{"formula": "YHTe", "sg": "P-6m2", "xc": "HSE", "calculated least direct gap [eV]": 2.23, "density [g/cm³]": 6.22, "energy above competing phases [meV/atom]": -91}
{"formula": "NaLi3F4", "sg": "I4/mmm", "xc": "r²SCAN+U", "calculated least direct gap [eV]": 8.99}
{"formula": "silver metagermanate (Ag2GeO3)", "sg": "P212121", "xc": "r²SCAN", "calculated least direct gap [eV]": 0.52}
{"formula": "dipotassium peroxide (K2O2)", "sg": "P-62m", "xc": "r²SCAN", "calculated least direct gap [eV]": 2.75}
{"formula": "LiTeO3", "sg": "R3", "xc": "r²SCAN", "calculated least direct gap [eV]": 2.48}
{"formula": "NaCu2SbS4", "sg": "I-42m", "xc": "HSE", "calculated least direct gap [eV]": 1.39}
{"formula": "strontium dibromide (SrBr2)", "sg": "Pnma", "xc": "HSE", "calculated least direct gap [eV]": 5.62}
{"formula": "TlSbSeS", "sg": "R3m", "xc": "GGA-PBE", "calculated least direct gap [eV]": 0.09}
{"formula": "copper(I) gallium oxide (CuGaO2)", "sg": "Pna21", "xc": "HSE", "calculated least direct gap [eV]": 1.74, "expt.": "band gap = 1.47 eV (powder, diffuse reflectance absorption edge)"}
{"formula": "Ca2(CN2)F2", "sg": "P21/m", "xc": "PBE0", "calculated least direct gap [eV]": 6.60, "density [g/cm³]": 2.61}
{"formula": "LiTmCu2O4", "sg": "P-1", "xc": "r²SCAN", "remark": "4f levels left out", "calculated least direct gap [eV]": 1.63}
{"formula": "AgReO4", "sg": "Pnma", "xc": "HSE", "calculated least direct gap [eV]": 4.51}
{"formula": "NbTe4I", "sg": "P-1", "xc": "HSE", "calculated least direct gap [eV]": 0.86}
{"formula": "TlAlO2", "sg": "Pna21", "xc": "HSE", "calculated least direct gap [eV]": 3.65}
{"formula": "Pb2SnF6", "sg": "P21/m", "xc": "HSE", "calculated least direct gap [eV]": 4.82, "calculated band gap with spin-orbit coupling [eV]": 4.15}
{"formula": "SrLuTcH6", "sg": "P63mc", "xc": "HSE", "calculated least direct gap [eV]": 3.39}
{"formula": "mercuric tungstate (HgWO4)", "sg": "C2/c", "xc": "HSE", "calculated least direct gap [eV]": 4.20, "density [g/cm³]": 8.86, "energy above competing phases [meV/atom]": 9, "expt.": "density = 9.212 g/cm³ (monoclinic)"}
{"formula": "La2ThO4I2", "sg": "I4/mmm", "xc": "HSE", "calculated least direct gap [eV]": 4.83}
{"formula": "Tl2CaS2", "sg": "P-3m1", "xc": "r²SCAN+rVV10", "calculated least direct gap [eV]": 2.11}
{"formula": "BiNiNbO5", "sg": "Pm", "xc": "HSE", "calculated least direct gap [eV]": 3.05}
{"formula": "thallium trichlorostannate (TlSnCl3)", "sg": "Cc", "xc": "HSE", "calculated least direct gap [eV]": 3.33, "calculated band gap with spin-orbit coupling [eV]": 2.94}
{"formula": "sodium bromite (NaBrO2)", "sg": "C2/c", "xc": "HSE", "calculated least direct gap [eV]": 3.21}
{"formula": "Ba2AcSbO6", "sg": "R-3", "xc": "HSE", "calculated least direct gap [eV]": 5.79}
{"formula": "Rb2In4O7", "sg": "P-31m", "xc": "HSE", "calculated least direct gap [eV]": 3.11}